DFT results

Ag by DFT (PBE) → Drude plasma energy ħω_p averaged over directions 9.230 eV, directionally averaged resistivity–mean free path product 8.338 10⁻¹⁶ Ω m²; vs measured: plasma energy = 9 eV
InZnPS (R3m, no. 160) by BLYP → volume 25.3 A^3/atom
Al4SbAsBi2 (P-4m2, no. 115), superlattice, 1/1 stacking by WC → hole effective mass (harmonic mean over directions) 0.083 m_0
Ce2TeI2, 2D sheet by LDA (VWN) → magnetization M 0.45 Bohr magnetons per atom
SnMnCu2Se2S2 (P-421m, no. 113), superlattice, 2/2 stacking by DFT (PBE) → D_calc 4.848 g/cm3, avg. NN distance rNN 2.397 Å, a 5.654 Å, lattice parameter c 11.20 Å, mean bond length at the S site for 4-fold coordination 2.392 Å, mean bond length at the Se site for 4-fold coordination 2.498 Å
VTi2ZrSi2Ge2 (Pmmm, no. 47), superlattice, 2/2 stacking by DFT (PBE) → formation enthalpy -0.42 eV atom⁻¹
InGaSSe, sheet, two layers, turned 180°, Se over a hollow by r2SCAN+D3(BJ) (remark: doubtful) → EA 4.49 eV
VGeO4 (Cmmm, no. 65), superlattice, 1/1 stacking by DFT (r2SCAN) (remark: doubtful) → N(E) within ~0.4 eV of EF 0.285 states/eV per atom, spin polarization near EF 99.30 %
PbBr2, 2D sheet by DFT (LDA) → EA 4.60 eV
Zn2TeSe (P3m1) by PBE+D3 → calculated bandgap energy 0.51 eV; vs measured: ZnSe0.5Te0.5 (alloy, F-43m): band gap = 2.3 eV
AlGa2InP4 (Pm, no. 6) by DFT (r2SCAN) → average electron effective mass 0.19 m_0
GaLiSeS (P2/c, no. 13), superlattice, 2/2 stacking by PET-OMAD-S+D3(BJ) (machine-learned potential) → formation enthalpy -0.93 eV atom⁻¹
Ni4PtPdFe2 (Pmm2, no. 25), superlattice, 1/1 stacking by EAM (force field) → K0 168 GPa
SnZnMgSiO6 (R3, no. 146), superlattice, 2/2 stacking by DFT (PBEsol) → D_calc 5.601 g/cm3, avg. NN distance rNN 1.874 Å, a 5.066 Å, lattice parameter c 26.61 Å, mean bond length at the Zn site for 3-fold coordination 1.989 Å, mean bond length at the Mg site for 3-fold coordination 2.013 Å
Mg2Si (Fm-3m) by DFT (r2SCAN) → volume 21.1 A^3/atom; vs measured: volume = 21.22 Å³/atom (diffraction)
BiLiO3 (R-3c, no. 167) by SevenNet-0 (machine-learned potential) → K0 98 GPa
Ga2TeSe, sheet by PBE+D3 (remark: doubtful: it includes the strain energy of another functional's geometry) → formation enthalpy -0.41 eV atom⁻¹
ordered Zn0.5Cd0.5Te (P-4m2, no. 115) by BLYP (remark: doubtful: it includes the strain energy of another functional's geometry) → formation enthalpy -0.49 eV atom⁻¹
Ni3Sn (Pmmn, no. 59) by DFT (PBEsol) → N(E) within ~0.4 eV of EF 0.782 states/eV per atom
ordered GaSe0.5S0.5, 2D sheet, bilayer, parallel stacking, S over Se by MACE-MPA-0+D3(BJ) (machine-learned potential) → interlayer binding energy Eb of the two sheets 0.188 J/m^2
GaIn3Te2SeS (P3m1, no. 156), superlattice, 2/2 stacking by r2SCAN+D3(BJ) → D_calc 5.301 g/cm3, avg. NN distance rNN 2.657 Å, a 4.066 Å, lattice parameter c 34.15 Å, mean bond length at the Se site for 3-fold coordination 2.612 Å, mean bond length at the S site for 3-fold coordination 2.535 Å
BiNb3TaAsP2 (Pmm2, no. 25), superlattice, 1/1 stacking by DFT (PBEsol) → mean bond length at the Bi site for 6-fold coordination 2.804 Å
Mo2AsPO (P2/m), 1 + 1 superlattice by DFT (LDA) → N(E) within ~0.4 eV of EF 0.629 states/eV per atom
ordered Sn0.5Si0.5O2 (F-43m, no. 216) by DFT (PBEsol) → formation enthalpy -2.04 eV atom⁻¹
Ge2Sb2S5, 2D sheet, bilayer, one layer rotated by 180°, S over deeper-lying S by DFT (LDA) → EA 5.03 eV
BiBa2 (I4/mmm, no. 139) by WC → N(E) within ~0.4 eV of EF 0.679 states/eV per atom
Al2AsP (P-4m2) by PBE+D3 (remark: doubtful) → average electron effective mass 0.33 m_0
NiCoPd2Si4 (P21/m, no. 11), superlattice, 2/2 stacking by DFT (PBEsol) → D_calc 7.294 g/cm3, avg. NN distance rNN 2.357 Å, a 6.340 Å, unit cell dimension b 3.278 Å, lattice parameter c 9.702 Å, β (conventional cell) 90.03 degrees
NbTaAsP (Pm, no. 6), superlattice, 2/2 stacking by DFT (PBE) → N(E) within ~0.4 eV of EF 0.243 states/eV per atom
rock-salt CsCl (Fm-3m) by DFT (PBEsol) (remark: doubtful) → hole effective mass (harmonic mean over directions) 1.801 m_0
CoMnSi (P63/mmc, no. 194) by DFT (LDA) → magnetization M 0.75 Bohr magnetons per atom
MoTe2, sheet, two layers, turned 180°, Te over a hollow by HSE06@PBE → ionisation energy 4.95 eV